Formula, Symmetry, System, experiment, Functional, Remark, Calculated energy gap [eV]
tetragonal Hf4Sn2SiGeO16, P-4m2, uniaxial [110] strain of +0.8%, -, BLYP, -, 3.35
tetragonal intermetallic Al2Cu, I4/mmm, uniaxial [100] strain of -2%, "unstrained Al2Cu (Al2Cu type, I4/mcm): band gap 0 eV (a metal, no gap)", GGA-PBE, -, 0.00
tetragonal Zr2TiSiO8, I-4m2, -, -, HSE, -, 5.38
rhombohedral intermetallic MgTiNi2Bi2, R3m, +2% isotropic strain within the (0001) plane, -, GW (G0W0@PBE), "doubtful: the step to a band edge, which was taken from another method's bands, may not hold here", 0.00
NbMoCN, P3m1, -, -, GGA-PBE, -, 0.00
trigonal ordered Ga0.75Al0.25N, P3m1, +3% isotropic strain within the (0001) plane, "Ga0.75Al0.25N (alloy, amorphous): optical gap 4.1 eV (film, from transmission cutoff near 300 nm, UV-visible transmission)", r²SCAN, -, 2.44
trigonal ordered Sn0.25Ge0.75, P3m1, +3% [1-100]/[11-20] shear strain, -, GGA-PBEsol, -, 0.00
trigonal tungsten molybdenum selenide (WMo2Se6), P3m1, -, -, GGA-PBE, -, 0.90
InGaSb2, P3m1, +2% biaxial strain in the (0001) plane, "unstrained Ga0.5In0.5Sb (alloy, F-43m): band gap 0.43 eV", B3LYP, -, 0.00
hexagonal mercury beryllium sulfide (HgBeS2), P-6m2, -, -, HSEsol, -, 0.59
rhombohedral ordered Cd0.5Hg0.5Te, R3m, uniaxial [1-100] strain of -1%, -, GGA-PBEsol, -, 0.00
monoclinic Ge2Sb2SeTe4, Cm, -, "Ge2Sb2SeTe4 (alloy, R-3m): band gap 0.59 eV (film, FTIR reflectance and ellipsometry)", DFT-LDA, -, 0.00
trigonal Mo2SSeTe2, P3m1, +1% isotropic strain within the (0001) plane, -, MS2, doubtful: the gap is so narrow that the bands may be crossed or inverted, 0.07
trigonal GST-147, -, +2.4% isotropic strain within the (0001) plane, "GeSb4Te7 (amorphous): optical gap 0.5 eV (film, optical transmission)", DFT-LDA, doubtful: the gap is so narrow that the bands may be crossed or inverted, 0.09
tetragonal Ga3PSb2, I-4m2, using the In3PSb2 cell parameters, -, r²SCAN, -, 0.00
monoclinic silver copper fluoride (AgCuF4), P2_1/c, +1.2% [001]/[010] shear strain, -, PBE+D3(BJ), -, 0.00
hexagonal Ti3Co3GeSi2, P-6, uniaxial [1-100] strain of -2.4%, -, GGA-PBE, -, 0.00
orthorhombic tantalum molybdenum carbide (TaMoC2), Pmm2, using the WMoC2 cell parameters, -, GGA-PBEsol, -, 0.00
trigonal magnesium indium hafnium oxide (MgIn2HfO6), P-3m1, "+2.25% [11-20] uniaxial strain, lateral dimensions fixed", -, GGA-PBEsol, -, 1.41
rhombohedral lead bismuth zirconium oxide (PbBi2ZrO6), R3, "R3 ordering, 80% unlike pairs", -, DFT-LDA, -, 1.97
orthorhombic ordered Ga0.5Al0.5N, Ima2, -, -, HSE06@PBE, -, 3.90
tetragonal cesium gold thallium iodide (Cs2AuTlI6), P4/mmm, -, -, PW91, -, 0.00
hexagonal intermetallic MoRu, P-6m2, at 5 GPa, "Mo0.5Ru0.5 (alloy) at ambient pressure: band gap 0 eV (a metal, no gap)", rev-vdW-DF2, -, 0.00
monoclinic tin cadmium oxide (Sn3CdO4), C2/m, -, -, DFT-LDA, -, 0.54